Computed values

compound  space group  case  theory  remark  result  measured
TaAsO  P2_1/c  -  DFT (PBEsol)  -  density of states within about 0.4 eV of the Fermi energy 0.419 states/eV per atom  -
CoPd  R-3m  (0001)-plane biaxial strain: -2.25%, cell clamped out of plane  DFT (PBEsol)  not the ground state  density of states within about 0.4 eV of the Fermi energy 1.500 states/eV per atom; largest local spin magnetic moment μ_spin 1.773 μ_B; strain energy 21.78 meV atom⁻¹; mean in-plane stress σ∥ (positive = tensile) -12.92 GPa  unstrained CoPd (alloy, Fm-3m): ordered moment 2 μB (for Co, neutron diffuse scattering)
NiCoFe2B2  Pma2  (001) plane strained biaxially by +0.5%  DFT (PBEsol)  -  density of states within about 0.4 eV of the Fermi energy 0.904 states/eV per atom; spin polarization near the Fermi level -29.31 %; largest local spin magnetic moment μ_spin 1.753 μ_B; strain energy 0.470 meV atom⁻¹; mean in-plane stress σ∥ (positive = tensile) 1.912 GPa  -
SnMoSe4  Pmma  at 2 GPa  optB86b-vdW  doubtful  density of states within about 0.4 eV of the Fermi energy 0.411 states/eV per atom  -
ReWO6  Pmma  +2% uniaxial strain parallel to [100]  DFT (r2SCAN)  -  density of states within about 0.4 eV of the Fermi energy 0.133 states/eV per atom  -
Ti2LiO4 spinel  -  (001) plane strained biaxially by +4.5%  DFT-LDA  -  density of states within about 0.4 eV of the Fermi energy 0.356 states/eV per atom  -
Ta5Zr2TiSi4  Cmm2  -  rSCAN  -  density of states within about 0.4 eV of the Fermi energy 0.559 states/eV per atom  -
W2NbTaS8  Pm  -  DFT (PBEsol)  -  density of states within about 0.4 eV of the Fermi energy 0.487 states/eV per atom  -
Si3Sb4  Fd-3m  -  DFT (PBE)  -  density of states within about 0.4 eV of the Fermi energy 0.598 states/eV per atom  -
CuLiPO4  R-3  -  DFT (PBEsol)  not the ground state; doubtful  density of states within about 0.4 eV of the Fermi energy 0.425 states/eV per atom  -
SnVS4  P2/m  at the lattice parameters of VSnSe4  PBE+D3(BJ)  -  density of states within about 0.4 eV of the Fermi energy 0.603 states/eV per atom; largest local spin magnetic moment μ_spin 0.833 μ_B  -
OsBe2  P6_3/mmc  -  DFT (PBEsol)  -  density of states within about 0.4 eV of the Fermi energy 0.513 states/eV per atom  -
LiMgZnMn3O8  R3m  -1.5% biaxial strain in the (0001) plane  DFT (PBEsol)  -  density of states within about 0.4 eV of the Fermi energy 0.213 states/eV per atom; spin polarization near the Fermi level -88.57 %; largest local spin magnetic moment μ_spin 2.182 μ_B; strain energy 4.903 meV atom⁻¹; mean in-plane stress σ∥ (positive = tensile) -5.043 GPa  -
Pb3V2O7  I4/mmm  -  DFT (r2SCAN)  -  density of states within about 0.4 eV of the Fermi energy 0.351 states/eV per atom  -
Au3CuSn4  Pmma  +3% uniaxial strain along [001], other dimensions held  DFT (PBEsol)  -  density of states within about 0.4 eV of the Fermi energy 0.376 states/eV per atom  -
Pb6C5Ge  Pmm2  -  DFT (PBEsol)  -  density of states within about 0.4 eV of the Fermi energy 0.117 states/eV per atom  -
VWO4  Pmma  +1% uniaxial strain parallel to [100]  DFT (PBE)  -  density of states within about 0.4 eV of the Fermi energy 0.514 states/eV per atom; spin polarization near the Fermi level 30.49 %; largest local spin magnetic moment μ_spin 1.407 μ_B; strain energy 0.162 meV atom⁻¹; uniaxial stress (tension positive) 0.307 GPa  -
Li7Ge2  Cmmm  -  DFT (PBE)  -  density of states within about 0.4 eV of the Fermi energy 0.144 states/eV per atom; shear modulus (VRH average) 26.72 GPa; Hill-averaged Young's modulus 62.23 GPa; Poisson's ratio (Hill) 0.165; longitudinal sound velocity vl (polycrystalline) 5.310 km s⁻¹; polycrystalline transverse sound velocity 3.365 km s⁻¹  -
W3ReSe4Te4  P3m1  -  DFT-LDA  -  density of states within about 0.4 eV of the Fermi energy 0.294 states/eV per atom; largest local spin magnetic moment μ_spin 0.000 μ_B  -
T2-Ta5B2Si  -  -  DFT (PBEsol)  -  density of states within about 0.4 eV of the Fermi energy 0.350 states/eV per atom  -
Pt10AuAlP2  Pmmm  +0.75% biaxial strain in the (001) plane  AM05  doubtful  density of states within about 0.4 eV of the Fermi energy 0.454 states/eV per atom  -
pentatitanium trisilicide (Ti5Si3)  P6_3/mcm  -  DFT-LDA  -  density of states within about 0.4 eV of the Fermi energy 0.674 states/eV per atom  -
Nb2TiHf3N6  C2/m  -1.5% uniaxial strain parallel to [001]  DFT (PBEsol)  -  density of states within about 0.4 eV of the Fermi energy 0.357 states/eV per atom  -
Al3Zr3C5  P6_3/mmc  -  revTPSS  -  density of states within about 0.4 eV of the Fermi energy 0.093 states/eV per atom  -